{"formula": "spinel Sc2MnSe4", "case": "-4.5% [001] uniaxial strain", "xc": "DFT-r2SCAN", "net magnetic moment μ [μB/atom]": 0.71, "measured": "unstrained Sc2MnSe4 (Fd-3m): saturation moment per atom = 0.6786 μB (single crystal, in a saturating field, 0.5 K, pulsed-field magnetization to 23 T)"}